| crystal | space group | case | method | remark | result | lab value |
|---|---|---|---|---|---|---|
| NpSb2 | P4/nmm | - | PET-OMat-S (machine-learned potential) | not the ground state | elastic constant C$_{44}$ 23.12 GPa; Poisson's ratio (Voigt–Reuss–Hill average) 0.287; polycrystalline longitudinal elastic wave velocity v$_{l}$ 3.305 km/s; v$_{t}$ (polycrystal) 1.807 km/s; Θ$_{D}$ (elastic) 200.3 K | - |
| Ta$_{3}$Al$_{2}$S$_{6}$ | R32, rhombohedral | - | PET-MAD-S 1.6 (machine-learned potential) | - | average volume per atom 17.6 Å³ per atom | - |
| Hf$_{4}$ZrRh | P4/mmm, tetragonal | - | DFT (LDA) | - | density of states N(E) averaged over approximately E$_{F}$ ± 0.2 eV 1.041 states/eV per atom | - |
| SrPd$_{5}$Ga$_{2}$ | Immm, orthorhombic | -1.2% biaxial strain parallel to (100) | hybrid DFT (HSE06) | - | average volume per atom 17.9 Å³ per atom | - |
| Sr2Ca2Si3GeN4 | Pm | - | hybrid DFT (HSE06) | - | calculated energy gap 0.00 eV | - |
| CoNiSi2 | Pmn21 | +1.8% shear strain between [010] and [001] | PET-OMAD-S (machine-learned potential) | - | strain-induced change in total energy 1.680 meV atom⁻¹; σ$_{shear}$ 2.574 GPa | - |
| R-phase NiTi | P$\bar{3}$, trigonal | ε = +1% along [0001], all other strain components zero | hybrid DFT (HSE06) | - | density of states N(E) averaged over approximately E$_{F}$ ± 0.4 eV 0.676 states/eV per atom; strain-induced change in total energy 0.801 meV atom⁻¹; uniaxial normal stress (compression negative) 1.972 GPa | - |
| CoPd$_{3}$ | Cmmm, orthorhombic | - | DFT (PBEsol) | - | bulk elastic modulus 206 GPa | - |
| delta-GaSe | - | +1.2% [1$\bar{1}$00] uniaxial strain | PET-OMAD-S+D3(BJ) (machine-learned potential) | - | average volume per atom 23.0 Å³ per atom | unstrained GaSe (P63mc): volume = 24.41 Å³/atom (diffraction) |
| Cr$_{7}$Ge | Pm$\bar{3}$, cubic | +1% biaxial strain parallel to (111) | PET-OMat-S (machine-learned potential) | - | average volume per atom 12.0 Å³ per atom | - |
| Fr2PtH4 | I4/mmm | - | hybrid DFT (HSE06) | - | calculated energy gap 3.20 eV | - |
| Sc$_{2}$AuIn | P4/mmm, tetragonal | - | DFT (PBEsol) | - | formation enthalpy -0.67 eV/atom | - |
| HfTi3N2 | P4mm | +0.75% uniaxial strain along [001] | hybrid DFT (HSE06) | - | average volume per atom 12.9 Å³ per atom | - |
| NaLiMgZrSe$_{4}$ | P2/m, monoclinic | -0.5% [100] uniaxial strain | CHGNet 0.3.0 (machine-learned potential) | - | strain-induced change in total energy 0.057 meV atom⁻¹; uniaxial normal stress (compression negative) -0.161 GPa | - |
| Mg2Cd3ZnS6 | P2/m | -1% uniaxial strain along [001] | PET-OMat-S (machine-learned potential) | - | average volume per atom 19.8 Å³ per atom | - |
| AgTlS2 | R-3m | - | hybrid DFT (HSE06) | - | calculated energy gap 0.00 eV | AgTlS2 (phase not stated): band gap = 1.1 eV |
| Ne | P6$_{3}$/mmc, hexagonal | P = 1.5 GPa | PET-OMat-S+D3(BJ) (machine-learned potential) | doubtful: it relaxed to a cell whose proportions differ from the given one's by over 8% | bulk elastic modulus 27 GPa | Ne (fcc, Fm-3m) at ambient pressure: bulk modulus = 1.09 GPa (low temperature) |
| C$_{9}$H$_{6}$FNO$_{3}$Se | P$\bar{1}$, triclinic | - | HSE12s | - | average electron effective mass 3.05 m_0 | - |
| Mn$_{4}$AuAl$_{5}$ | P4/mmm, tetragonal | - | PBEsol+SOC | - | magnetic moment per atom 0.86 μB per atom | - |
| Ta$_{2}$SiGe$_{3}$ | C2, monoclinic | - | DFT (LDA) | - | density of states N(E) averaged over approximately E$_{F}$ ± 0.2 eV 0.303 states/eV per atom | - |
| Ti$_{2}$CuAl | Pmmm, orthorhombic | - | PET-OMat-S (machine-learned potential) | - | average volume per atom 15.2 Å³ per atom | - |
| Ta$_{2}$MoMn | Fm$\bar{3}$m, cubic | - | DFT (PBEsol) | - | average volume per atom 15.2 Å³ per atom | - |
| HfFeRhIn | F$\bar{4}$3m, cubic | in the HfFeRhAl lattice | DFT (r2SCAN) | - | largest local spin magnetic moment μ$_{spin}$ 0.080 μ_B; Poisson's ratio (Voigt–Reuss–Hill average) 0.296; polycrystalline longitudinal elastic wave velocity v$_{l}$ 5.934 km/s; v$_{t}$ (polycrystal) 3.196 km/s; Θ$_{D}$ (elastic) 437.9 K | - |
| Co$_{4}$AgRu$_{5}$ | P4/mmm, tetragonal | ε = +2% along [100], all other strain components zero | DFT (r2SCAN) | - | density of states N(E) averaged over approximately E$_{F}$ ± 0.2 eV 1.247 states/eV per atom; spin polarization P close to the Fermi level -1.17 %; largest local spin magnetic moment μ$_{spin}$ 1.560 μ_B | - |